{"compound": "Ru6Zn5P", "space_group": "Immm", "method": "DFT (PBEsol)", "volume per atom [Å^3/atom]": 13.1}
{"compound": "Ca5Au4Al", "space_group": "P4/mmm", "system": "on the lattice of Ca5Au4In", "method": "MS-B86bl", "DOS near E_F (about ±0.2 eV) [states/eV per atom]": 0.655}
{"compound": "Ga₂Co₄NbMg", "space_group": "P4/mmm", "method": "DFT (PBEsol)", "remark": "doubtful: two programs disagree under PBEsol", "k at 589 nm": 2.962}
{"compound": "Li₃TaO₄ (lithium orthotantalate)", "space_group": "Pmma", "method": "DFT-LDA", "remark": "doubtful: it includes the strain energy of another functional's geometry", "total energy with respect to the Pmn21-ordered phase [meV atom⁻¹]": 99.52}
{"compound": "CO₂ (carbon dioxide)", "space_group": "Pbcn", "system": "-1.5% biaxial strain in the (100) plane", "method": "r2SCAN+D3(BJ)", "calculated E_g^dir [eV]": 7.360}
{"compound": "MgZn3S3Se", "space_group": "Cm", "method": "N12", "volume per atom [Å^3/atom]": 20.7}
{"compound": "Hg5MgS3Se3", "space_group": "P3m1", "method": "PET-OMat-S (machine-learned potential)", "volume per atom [Å^3/atom]": 28.2}
{"compound": "PtNiCa₂O₆", "space_group": "P-3m1", "method": "CHGNet 0.3.0+D3(BJ) (machine-learned potential)", "lowest zone-center optical phonon frequency (negative if imaginary) [cm^-1]": -91.00}
{"compound": "zircon-type ScVO4", "space_group": "I41/amd", "system": "+1.5% biaxial strain in the (110) plane", "experiment": "unstrained ScVO4 (I41/amd): volume 11.79 Å³/atom (296 K, diffraction)", "method": "HSE06 hybrid DFT", "volume per atom [Å^3/atom]": 11.9}
{"compound": "B₇AlAs₂Sb₆", "space_group": "Pm", "method": "r2SCAN meta-GGA", "remark": "doubtful: the gap is so narrow that the bands may be crossed or inverted", "calculated band-gap energy [eV]": 0.06}
{"compound": "PtTi₂Se₆", "space_group": "C2/m", "system": "at 3 GPa", "method": "r2SCAN meta-GGA", "DOS near E_F (about ±0.2 eV) [states/eV per atom]": 0.115}
{"compound": "B2 TiAu", "space_group": "Pm-3m", "system": "at 5 GPa", "method": "r2SCAN meta-GGA", "magnetization M [μ_B/atom]": 0.55}
{"compound": "NbYSe₄", "space_group": "I4₁/a", "system": "at 2 GPa", "method": "DFT (PBEsol)", "remark": "doubtful: the gap is so narrow that the bands may be inverted", "electron band mass [m0]": 1.13}
{"compound": "C₃H₉ClSi", "space_group": "P2₁/m", "experiment": "a = 6.292, b = 7.735, c = 6.745 Å (single crystal, 157 K, single-crystal X-ray diffraction, on the paper's own axes)", "method": "HSE06+D3", "unit-cell edge length a [Å]": 6.265, "cell parameter along the b axis [Å]": 7.626, "cell parameter along the c axis [Å]": 6.556, "D_calc [g cm⁻³]": 1.152, "average nearest-neighbor distance [Å]": 1.218, "conventional unit-cell parameter β [deg]": 91.42}
{"compound": "Zn₂NiCo₁₁Ru₂", "space_group": "I4/mmm", "system": "+2% biaxial strain in the (001) plane", "method": "DFT (PBEsol)", "magnetization M [μ_B/atom]": 0.82}
{"compound": "Cd₃BeS₄", "space_group": "I-42m", "method": "HSE06 hybrid DFT", "formation enthalpy [eV atom⁻¹]": -0.82}